DFT results

formula, space group, experimental value, theory, volume [Å³/atom]
VO2(B), C2/m, volume = 11.42 Å³/atom (diffraction), r2SCAN, 11.3
yttrium palladium hydride (YPdH3), P-6m2, -, r2SCAN, 11.7
C2HO2NS2, P2_1/c, -, r2SCAN+D4, 14.1
barium cobaltite, R-3m, BaCoO3 (P-6m2): volume = 13.11 Å³/atom (diffraction), r2SCAN, 12.5
CoThTe3, Cmcm, -, r2SCAN, 25.8
intermetallic YGa2, I4_1/amd, YGa2 (P6/mmm): volume = 21.05 Å³/atom (diffraction), r2SCAN, 20.9
gadolinium zinc silicide (GdZnSi), P-6m2, -, r2SCAN, 20.0
dysprosium ruthenium silicide (DyRu2Si2), I4/mmm, volume = 16.04 Å³/atom (diffraction), PBE, 16.7
copper(II) iodide, P-3m1, -, r2SCAN+rVV10, 29.1
monoclinic CsSnCl3, P21/c, volume = 34.30 Å³/atom (diffraction), r2SCAN, 35.4
barium platinum hydride (Ba2PtH6), I4/mmm, -, HSE06, 14.9
UTaN2, P63/mmc, -, r2SCAN, 12.4
SrCa2SiH2, Pnma, -, r2SCAN, 21.9
Hg1201, P4/mmm, -, r2SCAN, 18.2
SrGe2Cl4, P-3m1, -, HSEsol, 31.6
CaZnOS, P63mc, -, r2SCANh, 17.3
PdRhSe2Br2, C2/m, -, r2SCAN+rVV10, 23.3
silver subfluoride (Ag2F), -, volume = 14.56 Å³/atom (diffraction), HSE06, 15.3
SrIn2AsP, P-3m1, -, r2SCAN+rVV10, 27.1
lanthanum cobalt oxide (La4Co3O10), Fmm2, -, r2SCAN+U, 12.2
PdClF, Pc, -, r2SCAN+rVV10, 17.1
barium yttrium hydride (BaY3H5), P4/nmm, -, r2SCAN, 17.8
sodium telluride (Na5Te3), I4/m, -, r2SCAN, 28.3
pyrochlore TlTaO3, -, -, PBE, 15.6
intermetallic ScIr6Ga, Fm-3m, -, PBE, 14.9
silver cadmium molybdenum fluoride (AgCdMo2F16), P-1, -, r2SCAN+U, 15.9
lanthanum copper sulfide (LaCu5S4), P2/m, -, PBE, 18.1
lead(II) oxide, P-43m, PbO (P4/nmm): volume = 19.64 Å³/atom (diffraction), r2SCAN+rVV10, 18.6
LiRh6SiP3, P-6m2, -, r2SCAN, 13.6
NbN, P63/mcm, NbN (Fm-3m): volume = 10.47 Å³/atom (diffraction), PBE, 11.7
intermetallic SrPd2AuZn2, Cmmm, -, r2SCAN, 18.8
C1b MnNiSb, -, volume = 17.35 Å³/atom (diffraction), r2SCAN+rVV10, 16.8